DFT results

Measurements on FeN (F-43m) find a volume of 9.99 Å³/atom (diffraction). At the optB88-vdW level, zinc-blende FeN (space group F-43m) shows a mean atomic volume of 9.5 Å3/atom.

At the DFT (PBEsol) level, zinc-blende CdS (+3% strain along the [001] axis, no transverse cell relaxation) shows an energy relative to the unstrained structure of 4.349 meV per atom and a uniaxial stress σ (positive in tension) of 2.176 GPa.

According to DFT-LDA, HgInGaTe4 (space group I-4) has a directionally averaged hole effective mass (harmonic mean) of 0.131 m_0.

According to DFT (PBE), TaNbCN (space group R3m) ((10-10) in-plane biaxial strain of -1%) has an electronic DOS in a window of about ±0.2 eV centered on the Fermi energy of 0.294 states/eV per atom, an average Fermi velocity of 7.788 10⁵ m/s, an energy relative to the unstrained structure of 4.185 meV per atom and a direction-averaged in-plane stress σip (positive for tension) of -6.061 GPa.

According to SevenNet-l3i5 (machine-learned potential), IrCu (space group R-3m) has a shear modulus (VRH average) of 74.77 GPa, an E_VRH of 203.5 GPa, a relative energy E_rel (reference: C2/m structure) of -298.4 meV per atom, a ν_VRH of 0.361, an aggregate compressional wave velocity VP of 4.697 km/s and a vt (polycrystal) of 2.190 km/s.

According to CHGNet 0.3.0 (machine-learned potential), Pt2Pd2GeSi3 (space group Pm) (uniaxially strained by -1.2% along [100]) has an energy relative to the unstrained structure of 0.446 meV per atom and a uniaxial stress σ (positive in tension) of -0.721 GPa.

At the DFT (PBE) level, ZrWC2 (space group Pmm2) shows a mean atomic volume of 11.9 Å3/atom.

At the r2SCAN meta-GGA level, GaAl2P2As (space group Cm) shows a computed VBM–CBM gap of 1.92 eV.

At the LAK level, InSb-IV (space group Cmcm) shows an electronic DOS in a window of about ±0.4 eV centered on the Fermi energy of 0.312 states/eV per atom.

According to r2SCAN meta-GGA, ordered Sn0.5Si0.5O2 (space group I-4) has a computed minimum direct energy gap of 3.966 eV.

According to DFT (PBEsol), MgAgCu (space group Imma) has a formation energy of -0.10 eV/atom.

According to MACE-MPA-0+D3(BJ) (machine-learned potential), SnPtS4 (space group C2/m) (+2% biaxial strain in the (100) plane, other dimensions held) has an energy relative to the unstrained structure of 11.26 meV per atom and a direction-averaged in-plane stress σip (positive for tension) of 4.205 GPa.

According to GFN1-xTB (tight binding), ordered Si3.5Ge0.5C3 (space group R3m) (under 2 GPa) has a mean atomic volume of 12.9 Å3/atom.

At the r2SCAN meta-GGA level, HfGeSi2O8 (space group P1) shows a directionally averaged hole effective mass (harmonic mean) of 3.195 m_0 and a total energy with respect to the C222-ordered phase of -116.1 meV per atom.

At the SevenNet-l3i5 (machine-learned potential) level, NbSi5C5Sn (space group Pm) (remark: without LO-TO splitting) shows a highest Γ-point phonon frequency of 879 cm-1.

At the PET-OMAD-S (machine-learned potential) level, ZrPtSi2 (space group Pmn21) shows a mean atomic volume of 15.4 Å3/atom.